Simulation summary

Compound  Symmetry  System  Method  Remark  Calculated VBM–CBM gap [eV]  measured
Rb2Na2SeTe  P4mm  -  r²SCAN+SOC  -  2.24  -
CdHgSeS  Cc  -  TPSS  -  0.18  -
CsSrTlCl6  P312  -  evGW@r²SCAN  -  6.06  -
HfAu  P4/nmm  on the lattice of TaAu  PBEsol  -  0.00  -
Sr2SeBr2  C2/m  -  optB88-vdW  -  3.50  -
Ga7N2P4As  R3m  -  r2SCAN  -  0.00  -
NbTiSi  I4/mmm  on the lattice of ZrTiSi  mBEEF  -  0.00  -
Mg2CdZnTe2Se2  Pmm2  -  WC  -  1.13  -
ZnCd4SSe4  Imm2  +4.5% shear strain between [100] and [010]  DD-RSH-CAM  -  1.75  -
ordered Hg0.25Zn0.75Se  Amm2  -  HISS+SOC  -  1.74  -
CuPd  P3m1  on the lattice of RhPd  HSE06  -  0.00  unstrained CuPd (Pm-3m): band gap = 0 eV (metallic, no gap)
InAl2NP2  I-4m2  +0.75% shear strain between [100] and [001]  HSE06  -  1.06  -
PdAuAgIn  I-4m2  -3.6% biaxial strain in the (100) plane  optB86b-vdW  -  0.00  -
MgV2Te4  C2/m  -  HSE06  doubtful: the gap is so narrow that the bands may be crossed or inverted  0.13  -
HgZn3S3Te  P3m1  -  HSE06  doubtful: the run may have ended in a false, metastable or unconverged electronic or spin state  0.34  -
chalcopyrite MgSiP2  I-42d  +1% uniaxial strain along [110]  TASK  -  2.11  unstrained MgSiP2 (chalcopyrite, I-42d): band gap = 2.34 eV (UV-vis-NIR transmittance)
SnSb2Te4  R-3m  -  r2SCAN  -  0.40  -
columbium carbide  Pm-3m  -  LDA  -  0.00  NbC (Fm-3m): band gap = 0 eV (a metal, no gap)
Li2GeSSe2  Cmc2_1  -  evGW0@r²SCAN  -  3.75  -
TiWSi  I4mm  -  HSE06  -  0.00  -
ScAsS3  R3c  -  revPBE0  -  3.36  -
BaCaHf2O6  Imm2  -  MS0  -  4.56  -
LaYSiSe  R3m  -  HSE06  -  0.00  -
LiNi2As2  Fmmm  -  PBEsol  -  0.00  -